Computed values

PBE predicts that the hexagonal Nb1 Sc1 (11-20) surface in P-6m2 (4.6 Å slab) has a WF of 3.3 eV.
HSE06@PBE gives the rhombohedral C2 Hf1 Si1 (11-20) surface in R3m (9.8 Å slab) an ionisation energy of 4.1 eV.
LDA predicts that monoclinic F5 Mg1 V1 in C2/c has a maximum site-projected spin moment of 1.713 μB.
PBEsol predicts that the rhombohedral ordered Ga0.5Sc0.5N (11-20) surface in R3m (8.3 Å slab) has an E_vac − E_CBM of 2.7 eV.
r²SCAN predicts that chalcopyrite CuInSe2 (remark: doubtful: so small a gap may close between the k-points) has a calculated VBM–CBM gap of 0.0 eV. As measured, it has a band gap of 1.0 eV (chalcopyrite, direct).
PET-OMat-S (machine-learned potential) gives a neutral Cd vacancy defect in cubic Cd1 O1 in Fm-3m (32-atom simulation cell, Cd-rich chemical potentials) an E_form of 3.5 eV.
r²SCAN gives the B11 TiAg (100) surface (5.7 Å slab) a calculated VBM–CBM gap of 0.0 eV.
RPBE gives the orthorhombic B4 Nb2 Sc1 V1 (010) surface in Amm2 (8.3 Å slab) a WF of 3.2 eV.
PET-OMat-S (machine-learned potential) predicts that a nanosheet of orthorhombic WTe2 (1-layer-thick film) (remark: doubtful: it includes the strain energy of another functional's geometry) has a formation enthalpy of -0.1 eV atom⁻¹.
r²SCAN gives a sheet of PbSnSeS (remark: doubtful) an ionisation energy of 4.1 eV.
PBEsol gives the trigonal C1 In2 S1 (11-20) surface in P3m1 (5.7 Å slab) an E_vac − E_CBM of 4.6 eV.
PBEsol predicts that GaAlNAs in P3m1 has a volume per atom of 16 Å3/atom.
PBEsol predicts that Si substituting for Al in hexagonal Al1 C2 V1 in P6_3mc (1/8 substitution) has a unit cell dimension a of 3.282 angstrom, a lattice parameter c of 9.741 angstrom, an average nearest-neighbor distance at the 4-coordinate dopant site of 1.889 angstrom and a volume change per atom of -1.243 %.
PBE predicts that orthorhombic Bi1 F12 K2 Sb1 in Cmmm has a formation enthalpy of -2.4 eV atom⁻¹.
PBE predicts that diamond-cubic Ge in Fd-3m (remark: doubtful) has an isotropic shear modulus μ (Hill approximation) of 38.97 GPa, a Young's modulus (Voigt–Reuss–Hill average) of 95.98 GPa, an elastic constant C11 of 99.39 GPa, an elastic constant C12 of 39.73 GPa, an elastic constant C44 of 46.59 GPa and a Poisson's ratio (Hill) of 0.232. In the lab, Ge (Fd-3m) shows a shear modulus of 56.4 GPa (isotropic-solid value), a Young's modulus of 141 GPa (single crystal), a C11 of 129.8 GPa (single crystal, 298 K), a C12 of 48.3 GPa (single crystal, 300 K), a C44 of 68 GPa (diamond, 300 K) and a Poisson's ratio of 0.28.
PBEsol gives Cu2MnSnS4 in Fmm2 an electronic DOS in a window of about ±0.4 eV centered on the Fermi energy of 0.181 states/eV per atom, a spin polarization near the Fermi level of 15.17 % and a maximum site-projected spin moment of 3.895 μB. In experiments on Cu2MnSnS4 (I-42m), the ordered moment is 4.28 μB (for Mn, at 2 K, by neutron diffraction, on a single crystal).